Calculated properties

Formula  Space group  System  Functional  Remark  Result  experimental value
Cs2HgF6  Fm-3m  -  PET-MAD-S 1.6 (machine-learned potential)  -  V/N 20.9 Å³ per atom  -
monoclinic PtFe₂  C2/m  -  PBEsol  -  N(E) within ~0.2 eV of EF 0.847 states/eV per atom; near-EF spin polarization -43.22 %; max. atomic spin moment ms 2.809 μB  -
rhombohedral CrLa₂MgO₆  R3̄  +0.8% biaxial strain in the (0001) plane  PBEsol+DMFT  -  largest persistent d-electron local moment in the paramagnet 1.950 μB; largest instantaneous d-electron local moment 2.288 μB  -
K3AgH4  Imm2  -  N12-SX  -  theoretical minimum direct band gap 2.953 eV  -
orthorhombic CoFe₃  Immm  +4.5% biaxial strain in the (010) plane  PBEsol  -  V/N 11.7 Å³ per atom  -
monoclinic SnBePSb  Cc  -  r2SCAN  -  theoretical Eg 0.32 eV  -
Au3In  Pmmn  +2.25% biaxial strain in the (001) plane  MACE-MPA-0 (machine-learned potential)  -  V/N 19.2 Å³ per atom  unstrained Au3In (Pmmn): volume = 17.98 Å³/atom (diffraction)
Pt2PdMn3  P3m1  spins ferromagnetic  PBEsol  -  N(E) within ~0.4 eV of EF 1.232 states/eV per atom; near-EF spin polarization 22.48 %; max. atomic spin moment ms 3.542 μB  -
monoclinic ordered AlTa₀.₅Nb₀.₅O₄  Cm  -2% biaxial strain in the (100) plane  r2SCAN  -  lattice constant a 12.31 Å; b-axis lattice constant 3.697 Å; c lattice constant 6.342 Å; density 5.482 g/cc; mean nearest-neighbour (NN) spacing 1.847 Å; shortest center-to-vertex distance in the Nb coordination polyhedron 1.785 Å  -
Al4As3Sb  P-4m2  -  r2SCAN  -  median photon energy of the optical transitions 4.558 eV  -
orthorhombic Pt₃Ti₃Ge₂Si  Imm2  -0.8% biaxial strain in the (001) plane  PBEsol  doubtful  CBM effective mass 0.50 m0  -
monoclinic ordered Zr₀.₅Ti₀.₅S₀.₅Se₁.₅  Pm  -  HSE12s  -  theoretical minimum direct band gap 0.832 eV  -
cinnabar (HgS)  P3221  -  rMS-RPBEl  -  theoretical Eg 1.95 eV  band gap = 2.1 eV (red HgS)
Zr4P3O  Cmmm  -  PBEsol  -  N(E) within ~0.2 eV of EF 0.515 states/eV per atom  -
rhombohedral Sn₄Cu₂Ni  R3̄m  -  r2SCAN  -  N(E) within ~0.2 eV of EF 0.378 states/eV per atom  -
cubic In₂Ir  Fm3̄m  -  vdW-DF2  -  stiffness matrix element C44 20.81 GPa; ν (Hill average) 0.373; longitudinal wave velocity of the polycrystalline aggregate 3.290 km s⁻¹; transverse elastic wave velocity in the polycrystal 1.483 km s⁻¹; Debye temperature derived from elastic moduli 172.3 K  -
HfNi4S4  I-42m  +0.5% biaxial strain in the (110) plane  r2SCAN  -  N(E) within ~0.2 eV of EF 0.843 states/eV per atom; strain-induced change in total energy 0.341 meV per atom; direction-averaged in-plane stress σip (positive for tension) 0.645 GPa  -
tetragonal RuScSr₂O₆  P4/mmm  P4/mmm order with 67% unlike pairs  PBEsol  -  N(E) within ~0.4 eV of EF 0.540 states/eV per atom; configurational energy (Fm3̄m ordering taken as zero) 51.36 meV per atom  -
tetragonal MoHf₃C₄  I4/mmm  -  r2SCAN  -  density 11.89 g/cc; mean nearest-neighbour (NN) spacing 2.277 Å; lattice constant a 4.554 Å; c lattice constant 9.148 Å; average Hf-site bond length (6 nearest neighbors) 2.280 Å  -
CuAu-ordered InCuS₂  P4̄m2  -1.6% biaxial strain in the (001) plane  HSE06  -  strain perpendicular to the (001) plane 2.125 %  -
V6WFe  P4/mmm  -  SevenNet-l3i5 (machine-learned potential)  -  V/N 13.4 Å³ per atom  -
3R-CuLaO₂  -  -3% biaxial strain in the (11-20) plane  vdW-DF  -  strain-induced change in total energy 19.17 meV per atom; direction-averaged in-plane stress σip (positive for tension) -5.452 GPa  -
hexagonal MgHf₄N₂Te  P6̄m2  -  r2SCAN  -  formation energy from the elements -1.03 eV/atom  -
Ta4WMo3  C2/m  -  EAM (force field)  -  Hill shear modulus 91.04 GPa; Young's modulus (Voigt–Reuss–Hill average) 240.4 GPa; largest normal-mode wavenumber at the simulation cell's Brillouin-zone center 236.1 1/cm; configurational energy (Pmmm ordering taken as zero) -0.149 meV per atom; ν (Hill average) 0.320; longitudinal wave velocity of the polycrystalline aggregate 4.819 km s⁻¹  -